formula & symmetry & case & functional & remark & result & experiment \\
\hline
Ir$_{7}$W & Fm$\bar{3}$m & point defect Ir$_\text{W}^{0}$, supercell of 32 atoms & DFT-PBEsol & - & density of states within about 0.4 eV of the Fermi level 0.823 states/eV per atom & - \\
Pd$_{5}$Ba$_{2}$B$_{4}$ & C2/m & point defect N$_\text{B}$ (9-fold site), 1 in every 12 substituted & SOGGA & - & density of states within about 0.4 eV of the Fermi level 0.288 states/eV per atom & - \\
Al$_{8}$Pt$_{4}$IrCo & C2/m & - & optPBE-vdW & - & density of states within about 0.4 eV of the Fermi level 0.203 states/eV per atom & - \\
MoTi$_{4}$C$_{5}$ & R$\bar{3}$m & point defect B$_\text{C}$ (site 1 of 3), 1 in every 20 substituted & r2SCAN+SOC & - & density of states within about 0.4 eV of the Fermi level 0.242 states/eV per atom & - \\
VNb$_{4}$C$_{2}$N$_{3}$ & P3m1 & point defect Co$_\text{V}$, 1 in every 4 substituted & AM05 & - & density of states within about 0.4 eV of the Fermi level 0.427 states/eV per atom; spin polarisation near the Fermi level -0.35 %; largest spin moment on one atom 0.952 μB & - \\
Cs2AgPbCl6 & I4/mmm & neutral Pb vacancy, 40-atom cell & DFT-HSE06 & - & density of states within about 0.4 eV of the Fermi level 0.116 states/eV per atom & - \\
MgCaSb & I4/mmm & point defect Hf$_\text{Ca}$, 1 in every 18 substituted & TASK & - & density of states within about 0.4 eV of the Fermi level 0.151 states/eV per atom & - \\
Mo$_{2}$NbSSe$_{5}$ & Cm & - & SCAN+rVV10 & - & density of states within about 0.4 eV of the Fermi level 0.338 states/eV per atom & - \\
Sn$_{4}$IrRuCa$_{2}$ & Amm2 & point defect Ag$_\text{Ir}$, 1 in every 4 substituted & DFT-r2SCAN & - & density of states within about 0.4 eV of the Fermi level 0.427 states/eV per atom & - \\
Co$_{2}$B & I4/mcm & - & optB88-vdW & - & density of states within about 0.4 eV of the Fermi level 1.075 states/eV per atom; spin polarisation near the Fermi level -48.55 %; largest spin moment on one atom 0.940 μB & ordered moment = 0.8 μB (tetragonal CuAl2-type, for Co) \\
YRh2GaSi & P4/nmm & - & vdW-DF3-opt2 & - & density of states within about 0.4 eV of the Fermi level 0.577 states/eV per atom & - \\
Al$_{6}$Cu$_{2}$Ni$_{3}$Co & Amm2 & - & DFT (LDA) & - & density of states within about 0.4 eV of the Fermi level 0.388 states/eV per atom & - \\
Pt$_{2}$La$_{3}$ & R$\bar{3}$ & point defect Pt$_\text{La}^{0}$ (14-fold site), supercell of 30 atoms & DFT-HSE06 & - & density of states within about 0.4 eV of the Fermi level 0.712 states/eV per atom & - \\
CoTa$_{4}$P & P4/mcc & - & DFT-HSE06 & - & density of states within about 0.4 eV of the Fermi level 0.428 states/eV per atom & - \\
CdAg$_{2}$Ca$_{5}$ & Fmmm & point defect In$_\text{Ag}$, 1 in every 8 substituted & DFT-HSE06 & - & density of states within about 0.4 eV of the Fermi level 0.588 states/eV per atom & - \\
Al$_{7}$Au & Fm$\bar{3}$m & point defect V$_\text{Al}^{0}$ (next to 10 Al and 2 Au), supercell of 64 atoms & DFT-PBEsol & doubtful & density of states within about 0.4 eV of the Fermi level 0.409 states/eV per atom & - \\
Co$_{2}$IrCr & Cmcm & point defect Mn$_\text{Co}$, 1 in every 16 substituted & DFT-PBEsol & doubtful & density of states within about 0.4 eV of the Fermi level 1.073 states/eV per atom; net spin moment of the cell 0.227 μB; largest spin moment on one atom 0.036 μB & - \\
GaMg$_{2}$Ca$_{3}$ & Cmmm & - & r2SCAN+SOC & - & density of states within about 0.4 eV of the Fermi level 0.621 states/eV per atom & - \\
Pd$_{2}$Ge & I4/mmm & - & r2SCAN-L & - & density of states within about 0.4 eV of the Fermi level 0.370 states/eV per atom & - \\
B2 TiCo & Pm-3m & Pb substituting for Co, 1 in 16 & DFT-r2SCAN & - & density of states within about 0.4 eV of the Fermi level 0.710 states/eV per atom; spin polarisation near the Fermi level 59.48 %; net spin moment of the cell 15.04 μB; largest spin moment on one atom 1.518 μB & - \\
MnIn$_{2}$AlZn$_{2}$S$_{8}$ & C2/m & - & DFT-r2SCAN & - & density of states within about 0.4 eV of the Fermi level 0.132 states/eV per atom; spin polarisation near the Fermi level 99.72 %; largest spin moment on one atom 3.935 μB; energy of mixing from Zn2In3MnS8 and Zn2Al3MnS8 in the R-3m structure 13.29 meV/atom & - \\
SnCu$_{3}$ & P6$_{3}$/mmc & - & MS-B86bl & - & density of states within about 0.4 eV of the Fermi level 0.261 states/eV per atom & - \\
Zr$_{6}$SiSb$_{2}$ & P31m & - & WC & - & density of states within about 0.4 eV of the Fermi level 0.636 states/eV per atom & - \\
CuNi$_{3}$Hf$_{4}$ & Pm & - & DFT-r2SCAN & - & density of states within about 0.4 eV of the Fermi level 0.631 states/eV per atom & - \\
GaNb$_{2}$C MAX phase & - & point defect Ti$_\text{Nb}$, 1 in every 16 substituted & rev-vdW-DF2 & - & density of states within about 0.4 eV of the Fermi level 0.407 states/eV per atom & - \\
AlZn$_{2}$Y$_{3}$Mg$_{3}$ & P31m & point defect V$_\text{Zn}^{0}$, supercell of 27 atoms & MS0 & - & density of states within about 0.4 eV of the Fermi level 0.679 states/eV per atom & - \\
Pt$_{2}$ScSi$_{2}$ & P4/nmm & - & HSEsol & - & density of states within about 0.4 eV of the Fermi level 0.368 states/eV per atom & - \\
hafnium zinc tin nitride (Hf$_4$ZnSnN$_2$) & P$\bar{6}$m2 & O replacing N, 1 in 8 & DFT-PBEsol & - & density of states within about 0.4 eV of the Fermi level 0.364 states/eV per atom & - \\
La5P4Sb & C2/m & - & r2SCAN+SOC & - & density of states within about 0.4 eV of the Fermi level 0.126 states/eV per atom & - \\
La2ZrRh4Sb3 & P-4m2 & neutral Sb interstitial, 30-atom cell & DFT-r2SCAN & - & density of states within about 0.4 eV of the Fermi level 0.622 states/eV per atom & - \\
Zr3AlS & Cmcm & Hf substituting for Zr (15-fold site), 1 in 18 & DFT (LDA) & - & density of states within about 0.4 eV of the Fermi level 0.702 states/eV per atom & - \\
GaIrFe & P$\bar{6}$2m & point defect O$_\text{i}^{0}$, supercell of 27 atoms & r2SCAN+rVV10 & - & density of states within about 0.4 eV of the Fermi level 0.399 states/eV per atom; spin polarisation near the Fermi level -20.60 %; net spin moment of the cell 30.98 μB; largest spin moment on one atom 3.260 μB & - \\